DFT results

Task: estimate the HSE06 result for ordered Ga₀.₄Al₀.₆As in I4̄m2, #119.
Answer: volume 22.9 Å³/atom

Task: estimate the PBEsol result for ordered CdS₀.₅Se₀.₅ in R3m, #160.
Answer: volume 26.5 Å³/atom

In experiments on MgTe (P63mc), the volume is 32.42 Å³/atom (diffraction).
Q: What does r²SCAN give for NiAs-type MgTe in P6₃/mmc, #194?
A: The volume is 26.3 Å³/atom.

Task: estimate the PBEsol result for YLuO₃ in Pnma, #62.
Answer: volume 13.3 Å³/atom

Q: What does PBEsol+D3(BJ) give for InAl₂N₃ in P3m1, #156 ([0001] axis strained uniaxially by +1.5%)?
A: The volume is 12.1 Å³/atom.

Q: What does B3PW91 give for RbZnInBr₆ in P312, #149?
A: The volume is 36.5 Å³/atom.

Q: What does r²SCAN give for InRhPdZn in F4̄3m, #216?
A: The volume is 15.3 Å³/atom.

Q: What does PBEsol give for SrHfO₃ in R3̄c, #167?
A: The volume is 13.5 Å³/atom.

Q: What does LDA give for Sr₂Mg₂CdAgSn₄ in C222, #21?
A: The volume is 25.7 Å³/atom.

Q: What does AM05+SOC give for Ba2SrCa in F-43m?
A: The volume is 53.0 Å³/atom.

Task: estimate the r2SCAN+rVV10 result for Au₂WS₄ in I4̄2m, #121.
Answer: volume 23.3 Å³/atom

Q: What does PBEsol give for Mg₂CdZn₃Se₆ in P3m1, #156?
A: The volume is 24.5 Å³/atom.

Q: What does PET-MAD-S 1.6 (machine-learned potential) give for BaLaPd₂P₂ in P3̄m1, #164?
A: The volume is 22.7 Å³/atom.

Q: What does PBEsol give for MoCrB₂ in Amm2, #38?
A: The volume is 9.2 Å³/atom.

Task: estimate the PBEsol result for ordered Cd₀.₁₂₅Zn₀.₈₇₅Se₀.₂₅Te₀.₇₅ in Pmm2, #25 (under biaxial strain of -1.6% in the (010) plane).
Answer: volume 26.6 Å³/atom

Task: estimate the OFR2 result for PtCoO₂ in R3̄m, #166 (under biaxial strain of +3% in the (101̄0) plane).
Answer: volume 10.5 Å³/atom